With r2SCAN, we obtain for LaScIn6 (P4/mmm) an absorption cross section per particle volume (C_abs/V) for a small sphere immersed in water, 400 to 700 nm of 16 μm²/μm³ and an absorption cross section per particle volume (C_abs/V) for a small sphere immersed in water, 700 to 1350 nm of 3.4 μm²/μm³.

With r2SCAN, we obtain for AgPS2 (R-3) an electron eff. mass (ab plane) of 2.5 m₀ and a conduction-band effective mass along c of 1.7 m₀.

Calculations on HgGeS (Pmmn) with r2SCAN+rVV10 yield a shear elastic modulus of 9.4 GPa, an elastic modulus of 25.0 GPa, a Poisson ratio (ν) of 0.34, a calculated density of 7.11 g/cc, a bulk modulus under hydrostatic loading of 23.4 GPa and a universal elastic anisotropy (AU) of 14.

Calculations on NaHgIn (P-6m2) with r2SCAN yield a L* of 92, an a* value of -6, a colour coordinate b* of 16 and a CIE 1976 a,b chroma of 17.

With r2SCAN shifted to the HSE06 gap with spin–orbit coupling, we obtain for SrBi2B4O10 (P-1) a direct absorption edge (α = 1 μm⁻¹) of 4.39 eV, a calculated absorption edge offset above Eg of 0.02 eV, a direct absorption edge (α = 10 μm⁻¹) of 4.45 eV, a direct absorption coefficient at 589 nm of 0.00 per μm and a limiting efficiency of a 0.5-micrometre-thick solar cell based on the direct absorption spectrum of 0.0 %.

Calculations on WCl5 (C2/m) with r2SCAN+U+rVV10 yield a dNN(W–Cl) of 2.27 angstrom.

With r2SCAN, we obtain for Sr3Sn2O7 (Cmcm) a mean atoms-in-molecules (AIM) basin volume for Sr of 16.8 Å³, a mean atoms-in-molecules (AIM) basin volume for Sn of 9.4 Å³ and a mean atoms-in-molecules (AIM) basin volume for O of 14.4 Å³.

With r2SCAN, we obtain for CuInCrS4 (Imma) a volume per atom of 19 Å³/atom.

With r2SCAN, we obtain for MgTaNi4 (F-43m) a volume per atom of 12 Å³/atom.

Calculations on LaCrC (P4/nmm) with r2SCAN+rVV10 yield a La 5d PDOS per atom integrated over occupied states of 2.1, a barycentre of the filled part of the La 5d band referenced to the Fermi energy of -2.15 eV, a La 4f PDOS per atom integrated over occupied states of 0.2, a barycentre of the filled part of the La 4f band referenced to the Fermi energy of -1.90 eV, a Cr 3d PDOS per atom integrated over occupied states of 5.0 and a barycentre of the filled part of the Cr 3d band referenced to the Fermi energy of -2.61 eV.

Calculations on Fe7Sb10O18Cl8 (P-1) with r2SCAN+U+rVV10 yield a volume per atom of 18 Å³/atom. Measurements on it find a volume of 17.82 Å³/atom (293 K, diffraction).

Calculations on Pb3Te2Cl2 (C2/m) with r2SCAN shifted to the HSE06 gap with spin–orbit coupling yield a RI at 589 nm (29° from the c axis) of 3.16, an index of refraction along b at a wavelength of 589 nm of 4.70 and a n(589 nm) at 12° from the a axis of 5.06.